triclinic LiGeSbTe₃ in P1 by r2SCAN+rVV10 => shear elastic modulus 20 GPa, Young's modulus of elasticity 49 GPa
rhombohedral La₇YAg₈O₁₆ in R-3m by B3LYP => density 5.74 g cm⁻³, ΔE vs. competing phases 8 meV/atom
tetragonal ZrPd₇As₂ in I4/mmm by DFT (r2SCAN) => magnetic moment 0.0 μ_B/atom
orthorhombic Mg₂Pd₅Cu(201) in Pbam, slab: large by BEEF-vdW, on RPBE's structures => adsorption energy ΔE_H calculated with the BEEF-vdW functional -0.35 eV, adsorption energy ΔE_S calculated with the BEEF-vdW functional -1.311 eV, BEEF-vdW adsorption energy of H relative to that of S 0.96 eV
rhombohedral In₂Hf₅N₃ in R-3m by DFT (r2SCAN) => atomic volume 16 Å3/atom
triclinic PrZr₆Sb₇O₂₄(010) in P1 by DFT (r2SCAN) => surface energy σ 1.0 J m-2
BiSb3Te3S3 in Cm, (010) surface by r2SCAN+rVV10 => surface energy σ 0.5 J m-2
Li3Mn4Fe2O12 in P-1 by DFT (r2SCAN) => atomic volume 10 Å3/atom
hexagonal Hf₂Mn₃Ir(21-30) in P6₃/mmc by DFT (r2SCAN) => surface energy σ 2.2 J m-2
orthorhombic Bi₂WO₆ in Aea2 by G0W0 with spin-orbit coupling => calculated energy gap 3.4 eV
rhombohedral ZnInAsTe in R3m by DD-RSH-CAM with spin-orbit coupling => calculated energy gap 1.0 eV
orthorhombic Mg₂Pb(210) in Pnma by BEEF-vdW, on RPBE's structures => adsorption energy ΔE_H calculated with the BEEF-vdW functional -0.35 eV, E_ads of CO (BEEF-vdW) -0.35 eV, difference in adsorption energies (H minus CO) at the BEEF-vdW level 0.00 eV
monoclinic CuSbAs₂ in P2₁/c, slab: large by DFT (r2SCAN) (remark: +0.27 eV and −0.29 eV on other faces) => r²SCAN adsorption energy of H -0.49 eV
monoclinic Li₄Co₂Si₃O₁₀ in C2/c by r2SCAN+U => shear elastic modulus 46 GPa, Young's modulus of elasticity 118 GPa
cubic ScRu₂Sn in Fm-3m by r2SCAN+rVV10 (remark: with most of the surface rearranged) => elongation of the equilibrium crystal shape 1, flatness of the equilibrium crystal habit 1, Wulff area fraction of the main facet family 57 %, mean specific surface energy of the Wulff polyhedron 2.167 J m-2, nanoparticle formation energy (size 5 nm) -0.284 eV per atom, degree of sphericity of the equilibrium crystal habit 0.96
hexagonal Hf₃Se₂ in P6₃/mmc by DFT (r2SCAN) => density 11.37 g cm⁻³, ΔE vs. competing phases 0 meV/atom, atomisation energy per atom 5.92 eV per atom, Fermi-level density of states 0.21 per eV per atom
orthorhombic KCaBr₃ in Pnma by G0W0@r2SCAN (with r2SCAN's spin-orbit coupling added) => calculated smallest direct gap from G0W0 with spin-orbit coupling 7.39 eV, calculated difference between the direct and fundamental band gaps (G0W0+SOC) 0.00 eV
tetragonal Ba₃Lu₂O₆ in I4/mmm by G0W0@r2SCAN (with r2SCAN's spin-orbit coupling added) => calculated smallest direct gap from G0W0 with spin-orbit coupling 4.11 eV, calculated difference between the direct and fundamental band gaps (G0W0+SOC) 0.00 eV
Al4SiC4 in P63mc by DFT (r2SCAN) => atomic volume 11 Å3/atom [experimental value: volume 11.20 Å³/atom (298 K, diffraction)]
orthorhombic Ba₂Ga₃Ge in Fmmm by r2SCAN+rVV10 => bulk modulus B_0 47 GPa
SrLa4Pt4 in I4/m by DFT (r2SCAN) => E_form -1.1 eV per atom
Y2GeO5 in C2/c, (10-1) surface by DFT (r2SCAN) => IP 7.2 eV
Li2TaNbO6 in R3, Ti on Ta's site by the study of a defect (r2SCAN, along one configuration coordinate) => full width at half height of the defect luminescence band at 300 K 0.71 eV, defect Huang-Rhys factor S 21.0
tetragonal CaScPt₂ in P4/mmm, V_Sc⁰ center, Sc-rich conditions by DFT (r2SCAN) => formation enthalpy 3.7 eV